DFT results

GGA-PBEsol run on Al6 Fe1 Mo1 (space group C2/m), (010) facet, 7.3 Å thick film (remark: doubtful) finished: average nearest-neighbor distance = 2.559 Å, z_max − z_min of the slab's atomic positions = 5.949 Å, closest atom–atom distance = 2.404 Å
GGA-PBE run on Hf1 Te2, point defect P_Te in a sheet, 1/24 substitution finished: vacuum work function = 4.91 eV
PBE+D3 run on monoclinic GaAlO3, (100) facet, 17.7 Å thick film finished: electron affinity = 3.94 eV
GGA-PBEsol run on As1 Ga1, (110) facet, 6.0 Å thick film finished: E_surf = 0.73 J/m2; vs experiment: surface energy = 0.86 J/m² (zinc-blende, (110) face)
GGA-PBEsol run on MnPtSb (space group F-43m), (110) surface, 8.7 Å film finished: net magnetization = 1.34 Bohr magnetons per atom
GGA-PBE run on Co2 Si2 Zr1 (space group I4/mmm) finished: average DOS within approximately ±0.2 eV of the Fermi level = 0.508 states/eV per atom
PBE+D3(BJ) run on Hf1 I1 N1 (space group R-3m) finished: formation energy per atom = -1.65 eV per atom
GGA-PBEsol run on C54 TiSi2 finished: atomic volume = 13.8 Å^3/atom; vs experiment: volume = 14.14 Å³/atom (diffraction)
GGA-PBE run on Pt1 S4 Sn1 (space group Imma) finished: electron effective mass = 0.46 m_0
SevenNet-0 (machine-learned potential) run on Al1 Cu3 In2 O6 (space group C2/m) finished: formation energy per atom = -1.44 eV per atom
PBEsol+D3 run on trigonal Te, (0001) facet, 6.0 Å thick film finished: electron affinity = 4.97 eV; vs experiment: Te (P3121): electron affinity = 4.6 eV
PBE+D3(BJ) run on ordered Mg0.25Zn0.75O (space group Amm2), (010) facet, 7.8 Å thick film (remark: doubtful: the cell's symmetry or starting geometry may have kept it from a lower structure) finished: VBM depth below vacuum = 5.55 eV
HSE06@PBE run on O5 Sb2 (space group Cmcm) finished: theoretical Eg = 1.89 eV; vs experiment: O5 Sb2 (phase not stated): band gap = 3.0 eV (anodic passive film on the metal)
HSE run on galena (PbS), (001) facet, 18.0 Å thick film finished: electron affinity = 3.19 eV; vs experiment: PbS (Fm-3m): electron affinity = 4.6 eV (300 K)
PET-OMat-S (machine-learned potential) run on Al2 La1 O6 Y1 (space group R32), point defect Pb_Al, 1/8 substitution finished: ΔE_sub = 8.38 eV
GGA-PBE run on PtPdGe2 (space group Pmn21), (100) surface, 5.5 Å film finished: vacuum work function = 4.41 eV